First-principles data

RbTlP (No. 12) by DFT (LDA) → average volume per atom 28 Å³ per atom
C8H10N2O6 (P1), at 3 GPa by HSE06+D3 → average volume per atom 8 Å³ per atom [measured: C8H10N2O6 (P1) at ambient pressure: volume 9.63 Å³/atom (293 K, diffraction)]
Cr2TaMoC4 (No. 8) by PET-OMat-S (machine-learned potential) → average volume per atom 10 Å³ per atom
Sr2Sn2SeS3 (No. 139) by DFT (r2SCAN) → average volume per atom 27 Å³ per atom